Relaxed structures from a DFT study of Mn on Si's site in SiC (F-43m)

They can include metastable forms and reference structures, such as a clean host or a free molecule. Learned potentials proposed many of the starting structures, and made any amorphous part.

A periodic cell (C36MnSi35, charge +1, net moment 2 μB), relaxed in DD-RSH-CAM:
72
Lattice="0 -4.3567 8.7134 8.7134 0 4.3567 -4.3567 8.7134 0" pbc="T T T"
C -1.09 3.269 1.091
C 1.165 1.162 1.163
Si 2.201 -0.016 2.2
Si -0.014 2.198 2.198
Si -2.178 4.356 2.185
Si 0.001 6.528 2.177
C 1.092 -1.091 3.271
C -1.093 1.094 3.268
C 3.277 1.09 3.277
C 1.095 3.274 3.276
C -1.089 5.445 3.268
C 3.265 5.443 3.265
C 1.086 7.62 3.266
Si 2.159 6.514 4.339
Si 0.002 0.007 4.354
Si 4.36 -0.001 4.363
Si -2.181 2.183 4.359
Si 2.182 2.18 4.361
Si 6.515 2.199 4.375
Si 0 4.358 4.354
Si 4.352 4.361 4.36
Si -2.171 6.536 4.357
C 3.269 -1.09 5.446
C 1.091 1.089 5.442
C 5.442 1.092 5.45
C -1.083 3.263 5.436
C 3.269 3.271 5.446
C -3.267 5.447 5.442
C 1.086 5.442 5.449
C 5.448 5.442 5.449
C 3.203 7.557 5.513
Si 0.017 -2.157 6.515
Si 4.359 -2.174 6.532
Si 2.183 0.006 6.53
Si 0.005 2.178 6.532
Si 4.351 2.184 6.539
Si -2.162 4.372 6.514
Si 2.18 4.355 6.535
Si 6.516 0.017 6.553
Si 4.375 6.515 6.557
C 1.094 -1.087 7.619
C 5.436 -1.092 7.631
C -1.079 1.081 7.621
C 3.267 1.09 7.623
C -3.201 3.199 7.558
C 1.087 3.267 7.622
C 5.446 3.267 7.626
C -1.089 5.448 7.619
C 3.265 5.438 7.634
Mn 0.001 -4.351 8.714
Si 2.198 -2.159 8.697
Si 6.534 -2.178 8.714
Si 0.006 -0.003 8.716
Si 4.353 0.003 8.712
Si -2.158 2.157 8.731
Si 2.176 2.176 8.707
Si -0.002 4.353 8.706
Si 4.359 4.351 8.716
C 5.435 -3.266 9.795
C 3.277 -1.081 9.806
C 7.621 -1.079 9.793
C 1.09 1.087 9.801
C 5.448 1.086 9.799
C -1.087 3.264 9.803
C 3.263 3.264 9.8
Si 4.357 -2.177 10.895
Si 2.176 -0.003 10.889
Si 6.536 0.002 10.894
Si 4.337 2.157 10.872
Si 2.157 4.339 10.872
C 7.552 -3.198 11.909
C 5.439 -1.079 11.98

A periodic cell (C36MnSi35, net moment 3 μB), relaxed in DD-RSH-CAM:
72
Lattice="0 -4.3567 8.7134 8.7134 0 4.3567 -4.3567 8.7134 0" pbc="T T T"
C -1.09 3.268 1.09
C 1.172 1.168 1.162
Si 2.195 -0.015 2.196
Si -0.013 2.187 2.194
Si -2.182 4.362 2.179
Si 2.182 4.361 2.183
Si 0.003 6.531 2.179
C 1.09 -1.091 3.27
C -1.096 1.09 3.269
C 3.277 1.09 3.277
C 1.095 3.275 3.271
C -1.087 5.445 3.264
C 3.268 5.453 3.274
C 1.09 7.621 3.27
Si 0.002 0.008 4.35
Si 4.364 -0.001 4.362
Si -2.176 2.18 4.357
Si 2.181 2.181 4.359
Si 6.521 2.187 4.371
Si 0.004 4.354 4.351
Si 4.353 4.367 4.361
Si -2.174 6.536 4.353
Si 2.169 6.531 4.377
Mn 4.351 8.696 4.362
C 3.271 -1.091 5.445
C 1.093 1.09 5.443
C -1.074 3.267 5.425
C 3.268 3.269 5.447
C -3.26 5.446 5.434
C 1.08 5.432 5.447
C 5.441 5.454 5.449
C 5.444 1.087 5.453
C 3.177 7.562 5.546
Si 0.016 -2.164 6.509
Si 4.362 -2.178 6.536
Si 2.183 0.003 6.53
Si 0.001 2.179 6.53
Si 4.355 2.18 6.537
Si -2.157 4.357 6.507
Si 2.177 4.356 6.538
Si 6.518 -0.014 6.556
Si 4.338 6.532 6.55
C -3.179 3.223 7.528
C 1.096 -1.09 7.618
C 5.421 -1.087 7.645
C -1.081 1.08 7.622
C 3.265 1.089 7.624
C 1.087 3.263 7.624
C 5.445 3.266 7.625
C -1.085 5.443 7.616
C 3.265 5.429 7.642
Si 2.199 -2.167 8.696
Si 6.53 -2.177 8.712
Si 0.005 -0.004 8.712
Si 4.351 0.001 8.719
Si -2.17 2.175 8.712
Si 2.177 2.175 8.711
Si -0.003 4.355 8.707
Si 4.357 4.351 8.718
C 5.435 -3.268 9.797
C 3.272 -1.079 9.809
C 7.624 -1.077 9.788
C 1.09 1.085 9.802
C 5.444 1.085 9.799
C -1.086 3.265 9.802
C 3.266 3.26 9.801
Si 4.356 -2.177 10.893
Si 6.536 0.002 10.89
Si 4.358 2.174 10.884
Si 2.165 4.342 10.875
C 7.559 -3.187 11.89
C 5.439 -1.082 11.982

A periodic cell (C36MnSi35, charge -1, net moment 4 μB), relaxed in DD-RSH-CAM with forces of up to 0.19 eV/Å left:
72
Lattice="0 -4.3567 8.7134 8.7134 0 4.3567 -4.3567 8.7134 0" pbc="T T T"
C -1.094 3.274 1.085
C 1.183 1.186 1.169
Si 2.192 -0.015 2.186
Si -0.014 2.195 2.184
Si -2.181 4.364 2.175
Si 2.183 4.367 2.187
Si 0.008 6.538 2.182
C 1.087 -1.094 3.265
C -1.092 1.091 3.256
C 3.276 1.089 3.276
C 1.094 3.277 3.271
C -1.086 5.447 3.266
C 3.264 5.455 3.276
C 1.094 7.627 3.274
Si -0.001 0.009 4.339
Si 6.524 2.194 4.338
Si 4.366 0 4.363
Si -2.177 2.177 4.354
Si 2.18 2.181 4.358
Si 0.003 4.354 4.355
Si 4.349 4.373 4.359
Si -2.181 6.531 4.358
Si 2.178 6.537 4.388
Mn 4.355 8.712 4.355
C 3.268 -1.091 5.445
C 1.093 1.088 5.44
C 5.446 1.092 5.446
C -1.072 3.263 5.422
C 3.266 3.27 5.448
C -3.267 5.442 5.447
C 1.075 5.428 5.445
C 5.445 5.447 5.448
C 3.173 7.529 5.561
Si -0.016 -2.166 6.521
Si 2.18 0.001 6.533
Si 6.526 -0.024 6.538
Si 0 2.172 6.531
Si 4.361 2.179 6.534
Si -2.17 4.332 6.524
Si 2.176 4.355 6.542
Si 0.001 6.53 6.537
Si 4.331 6.523 6.543
C -3.15 3.179 7.542
C 1.096 -1.091 7.616
C 5.419 -1.087 7.64
C -1.065 1.062 7.624
C 3.265 1.094 7.625
C 1.085 3.262 7.627
C 5.447 3.267 7.625
C -1.091 5.438 7.615
C 3.268 5.418 7.65
Si 2.193 -2.168 8.697
Si 6.531 -2.177 8.71
Si 0.011 -0.009 8.711
Si 4.352 -0.002 8.715
Si -2.167 2.164 8.695
Si 2.181 2.182 8.722
Si 4.357 4.348 8.728
Si -0.006 4.356 8.708
C 5.429 -3.267 9.792
C 3.269 -1.075 9.805
C 7.627 -1.068 9.773
C 1.093 1.087 9.804
C 5.443 1.079 9.789
C -1.083 3.259 9.8
C 3.272 3.263 9.819
Si 4.356 -2.171 10.891
Si 6.536 0 10.886
Si 4.378 2.176 10.898
Si 2.178 4.378 10.897
C 7.539 -3.143 11.896
C 5.42 -1.063 11.983

A periodic cell (C36MnSi35, charge -2, net moment 5 μB), relaxed in DD-RSH-CAM:
72
Lattice="0 -4.3567 8.7134 8.7134 0 4.3567 -4.3567 8.7134 0" pbc="T T T"
C -1.084 3.268 1.088
C 1.208 1.203 1.207
Si 2.187 0.025 2.183
Si 0.031 2.187 2.18
Si -2.175 4.357 2.171
Si 2.187 4.368 2.188
Si 0 6.542 2.179
C 1.093 -1.089 3.266
C -1.082 1.097 3.254
C 3.295 1.089 3.297
C 1.098 3.295 3.286
C -1.088 5.446 3.267
C 3.262 5.458 3.274
C 1.088 7.625 3.271
Si 0.001 0.011 4.337
Si 6.531 2.188 4.332
Si 4.373 0.002 4.37
Si -2.167 2.172 4.351
Si 2.186 2.186 4.356
Si 0.004 4.355 4.359
Si 4.349 4.377 4.358
Si -2.184 6.534 4.355
Si 2.171 6.535 4.386
C 3.268 -1.092 5.448
C 1.095 1.089 5.441
C -1.072 3.264 5.421
C -3.268 5.442 5.444
C 5.448 5.447 5.449
C 5.455 1.091 5.455
C 3.269 3.273 5.454
C 1.063 5.426 5.452
C 3.155 7.506 5.562
Si -0.026 -2.174 6.525
Si 2.175 -0.006 6.536
Si 6.538 -0.025 6.539
Si -0.002 2.174 6.529
Si 4.363 2.179 6.535
Si -2.18 4.327 6.53
Si 2.174 4.36 6.542
Si -0.006 6.527 6.543
Si 4.334 6.529 6.542
C -3.153 3.148 7.511
C 1.098 -1.101 7.622
C 5.418 -1.089 7.636
C -1.062 1.061 7.621
C 3.263 1.092 7.622
C 1.084 3.262 7.624
C 5.451 3.265 7.625
C -1.103 5.441 7.618
C 3.268 5.418 7.653
Mn -0.001 -4.354 8.712
Si 2.185 -2.179 8.739
Si 6.524 -2.179 8.71
Si 0.013 -0.014 8.71
Si 4.357 -0.001 8.714
Si -2.172 2.171 8.689
Si 2.18 2.183 8.719
Si 4.356 4.343 8.729
Si -0.021 4.357 8.704
C 5.413 -3.27 9.779
C 3.28 -1.059 9.806
C 7.625 -1.066 9.768
C 1.091 1.089 9.804
C 5.448 1.073 9.771
C -1.091 3.264 9.802
C 3.266 3.258 9.814
Si 4.354 -2.168 10.893
Si 6.535 0.003 10.882
Si 4.384 2.17 10.891
Si 2.169 4.382 10.888
C 7.504 -3.148 11.862
C 5.423 -1.058 11.982

A periodic cell (C36MnSi35, charge +3), relaxed in DD-RSH-CAM with forces of up to 0.12 eV/Å left:
72
Lattice="0 -4.3567 8.7134 8.7134 0 4.3567 -4.3567 8.7134 0" pbc="T T T"
C 1.043 1.048 1.039
C -1.093 3.271 1.092
Si 2.207 -0.047 2.203
Si -0.051 2.201 2.207
Si -2.182 4.355 2.196
Si 0.004 6.516 2.174
C 1.092 -1.088 3.273
C -1.099 1.093 3.28
C 3.258 1.087 3.256
C 1.09 3.255 3.261
C -1.089 5.445 3.266
C 3.266 5.432 3.26
C 1.088 7.621 3.262
Si -0.005 4.357 4.35
Si 2.154 6.504 4.302
Si 0.006 0.005 4.367
Si 4.352 -0.003 4.355
Si 2.176 2.174 4.359
Si 6.506 2.204 4.407
Si 4.354 4.344 4.363
Si -2.161 6.539 4.36
C 3.272 -1.086 5.444
C 1.084 1.093 5.445
C 5.437 1.092 5.446
C 3.265 3.266 5.441
C -3.265 5.449 5.443
C 5.445 5.438 5.448
C 1.109 5.458 5.443
C 3.327 7.68 5.394
C -1.099 3.268 5.454
Si 4.372 -2.164 6.523
Si 0.05 -2.147 6.51
Si 2.187 0.017 6.524
Si 0.002 2.184 6.536
Si 4.341 2.189 6.543
Si -2.153 4.407 6.513
Si 2.184 4.356 6.531
Si 6.508 0.052 6.56
Si 4.407 6.51 6.564
C 1.091 -1.078 7.619
C 5.459 -1.091 7.621
C -1.1 1.1 7.624
C 3.268 1.087 7.626
C 1.089 3.273 7.619
C 5.441 3.267 7.628
C -1.076 5.454 7.62
C 3.268 5.458 7.615
C -3.319 3.321 7.683
Mn 0.003 -4.351 8.715
Si 2.205 -2.15 8.661
Si 6.544 -2.177 8.717
Si 0 0.005 8.717
Si 4.349 0.002 8.707
Si 2.169 2.172 8.697
Si 6.519 2.19 8.727
Si 0.012 4.353 8.709
Si 4.36 4.358 8.709
Si -2.153 2.15 8.764
C 5.459 -3.266 9.81
C 3.267 -1.105 9.805
C 7.622 -1.093 9.816
C 1.091 1.084 9.798
C 5.446 1.096 9.825
C -1.084 3.265 9.802
C 3.263 3.267 9.794
Si 4.361 -2.188 10.893
Si 2.168 -0.017 10.877
Si 6.535 -0.001 10.904
Si 4.3 2.148 10.861
Si 2.154 4.308 10.862
C 7.679 -3.322 12.032
C 5.453 -1.103 11.981

A periodic cell (C36MnSi35, charge -3, net moment 2 μB), relaxed in DD-RSH-CAM:
72
Lattice="0 -4.3567 8.7134 8.7134 0 4.3567 -4.3567 8.7134 0" pbc="T T T"
C -1.087 3.27 1.098
C 1.191 1.199 1.172
Si 2.183 0.021 2.171
Si 0.032 2.186 2.182
Si -2.188 4.361 2.179
Si 2.18 4.358 2.18
Si -0.005 6.534 2.174
C 1.093 -1.084 3.262
C -1.086 1.094 3.263
C 3.286 1.09 3.285
C 1.095 3.287 3.282
C -1.092 5.443 3.268
C 3.26 5.451 3.266
C 1.073 7.616 3.267
Si 0.01 0.005 4.347
Si 4.368 0.004 4.366
Si -2.179 2.177 4.357
Si 2.177 2.185 4.354
Si 6.511 2.199 4.37
Si 0.007 4.352 4.357
Si 4.351 4.373 4.36
Si -2.186 6.54 4.355
Si 2.152 6.527 4.364
C 3.271 -1.091 5.448
C 1.095 1.087 5.44
C -1.07 3.261 5.425
C -3.261 5.44 5.446
C 1.068 5.429 5.444
C 5.444 5.449 5.444
C 5.437 1.096 5.459
C 3.264 3.273 5.451
C 3.144 7.552 5.511
Si 0.018 -2.177 6.539
Si 2.175 0 6.534
Si 6.517 -0.003 6.544
Si 0.007 2.172 6.531
Si 4.357 2.187 6.543
Si -2.172 4.332 6.533
Si 2.166 4.361 6.536
Si 0.01 6.533 6.538
Si 4.353 6.546 6.528
C -3.167 3.167 7.521
C 1.107 -1.096 7.627
C 5.431 -1.089 7.637
C -1.066 1.063 7.624
C 3.267 1.089 7.627
C 1.089 3.261 7.623
C 5.444 3.269 7.63
C -1.084 5.444 7.616
C 3.267 5.439 7.631
Si 2.194 -2.176 8.729
Si 6.524 -2.176 8.712
Si 0.016 -0.014 8.712
Si 4.368 0.003 8.717
Si -2.175 2.173 8.689
Si 2.169 2.174 8.714
Mn -4.35 4.356 8.711
Si -0.003 4.355 8.704
Si 4.361 4.355 8.725
C 5.433 -3.269 9.792
C 3.289 -1.066 9.804
C 7.627 -1.087 9.795
C 1.087 1.082 9.805
C 5.451 1.073 9.783
C -1.087 3.263 9.795
C 3.265 3.257 9.804
Si 4.362 -2.168 10.894
Si 6.531 0 10.891
Si 4.385 2.17 10.89
Si 2.152 4.346 10.886
C 7.514 -3.189 11.915
C 5.431 -1.071 11.986

A periodic cell (C36MnSi35, charge +3, net moment 2 μB), relaxed in DD-RSH-CAM with forces of up to 0.10 eV/Å left:
72
Lattice="0 -4.3567 8.7134 8.7134 0 4.3567 -4.3567 8.7134 0" pbc="T T T"
C -1.089 3.274 1.094
C 1.168 1.167 1.166
Si 2.209 -0.014 2.2
Si -0.016 2.188 2.198
Si -2.181 4.346 2.185
Si 2.177 4.343 2.177
Si 0.002 6.52 2.176
C 1.103 -1.079 3.275
C -1.088 1.098 3.276
C 3.281 1.103 3.28
C 1.091 3.277 3.274
C 3.261 5.443 3.263
C -1.083 5.45 3.27
C 1.086 7.629 3.261
Si 2.163 6.515 4.334
Si 0.004 -0.006 4.354
Si 4.366 -0.002 4.358
Si 2.186 2.175 4.364
Si 6.515 2.191 4.375
Si 0.002 4.344 4.356
Si 4.353 4.355 4.361
Si -2.168 6.529 4.356
C 3.276 -1.074 5.444
C 1.094 1.101 5.445
C -1.081 3.267 5.438
C -3.259 5.452 5.441
C 1.088 5.454 5.445
C 5.444 1.102 5.458
C 3.268 3.284 5.452
C 5.451 5.448 5.455
C 3.201 7.555 5.517
Si 0.018 -2.166 6.511
Si 2.182 -0.007 6.531
Si 0 2.164 6.536
Si 4.35 2.177 6.541
Si -2.163 4.36 6.516
Si 2.177 4.352 6.539
Si 0.004 6.534 6.529
Si 6.521 0.012 6.55
Si 4.379 6.517 6.558
C 1.094 -1.084 7.619
C 5.439 -1.081 7.628
C -1.084 1.087 7.625
C 3.263 1.101 7.624
C -3.2 3.194 7.554
C 1.084 3.279 7.621
C 5.446 3.276 7.634
C -1.085 5.454 7.61
C 3.267 5.452 7.635
Mn 0.002 -4.353 8.711
Si 2.2 -2.171 8.692
Si 6.53 -2.181 8.712
Si 0.002 -0.017 8.713
Si 4.351 -0.008 8.71
Si -2.161 2.154 8.735
Si 2.167 2.166 8.71
Si 6.528 2.17 8.715
Si -0.007 4.35 8.708
Si 4.351 4.346 8.718
C 5.433 -3.256 9.789
C 3.271 -1.077 9.8
C 7.626 -1.074 9.798
C 1.085 1.088 9.799
C 5.444 1.091 9.8
C -1.084 3.271 9.804
C 3.258 3.268 9.796
Si 4.357 -2.181 10.892
Si 6.53 -0.008 10.891
Si 4.331 2.153 10.872
Si 2.153 4.341 10.866
C 7.548 -3.192 11.903
C 5.441 -1.075 11.983

A periodic cell (C36MnSi35, charge -3, net moment 4 μB), relaxed in DD-RSH-CAM:
72
Lattice="0 -4.3567 8.7134 8.7134 0 4.3567 -4.3567 8.7134 0" pbc="T T T"
C -1.084 3.266 1.089
C 1.208 1.197 1.2
Si 2.186 0.023 2.181
Si 0.032 2.182 2.175
Si -2.176 4.356 2.171
Si 2.188 4.366 2.188
Si 0 6.544 2.18
C 1.093 -1.09 3.264
C -1.08 1.095 3.255
C 3.294 1.087 3.295
C 1.095 3.293 3.282
C -1.09 5.447 3.265
C 3.262 5.46 3.274
C 1.085 7.626 3.272
Si 0.002 0.008 4.339
Si 6.534 2.185 4.332
Si 4.371 0.003 4.37
Si -2.169 2.173 4.35
Si 2.186 2.187 4.355
Si 0.002 4.355 4.357
Si 4.349 4.377 4.356
Si -2.185 6.534 4.357
Si 2.171 6.54 4.385
C 3.267 -1.093 5.448
C 1.096 1.088 5.44
C -1.073 3.264 5.421
C -3.27 5.44 5.445
C 1.064 5.427 5.448
C 5.445 5.448 5.449
C 5.453 1.091 5.453
C 3.268 3.274 5.452
C 3.155 7.515 5.556
Si -0.026 -2.18 6.532
Si 2.176 -0.006 6.537
Si 6.537 -0.023 6.537
Si -0.001 2.173 6.53
Si 4.362 2.178 6.534
Si -2.18 4.328 6.533
Si 2.172 4.358 6.541
Si -0.005 6.528 6.543
Si 4.332 6.536 6.537
C -3.154 3.154 7.516
C 1.097 -1.101 7.622
C 5.422 -1.088 7.638
C -1.062 1.062 7.626
C 3.265 1.091 7.622
C 1.084 3.261 7.625
C 5.449 3.266 7.624
C -1.1 5.439 7.619
C 3.269 5.421 7.648
Mn 0.002 -4.353 8.712
Si 2.184 -2.18 8.737
Si 6.526 -2.178 8.712
Si 0.013 -0.015 8.711
Si 4.359 0.001 8.716
Si -2.174 2.175 8.689
Si 2.179 2.181 8.718
Si 4.354 4.345 8.727
Si -0.018 4.357 8.704
C 5.416 -3.272 9.78
C 3.281 -1.061 9.804
C 7.629 -1.07 9.775
C 1.09 1.088 9.805
C 5.447 1.076 9.776
C -1.089 3.263 9.801
C 3.264 3.26 9.811
Si 4.356 -2.168 10.894
Si 6.537 0.002 10.885
Si 4.382 2.178 10.895
Si 2.17 4.381 10.893
C 7.507 -3.157 11.869
C 5.426 -1.058 11.986
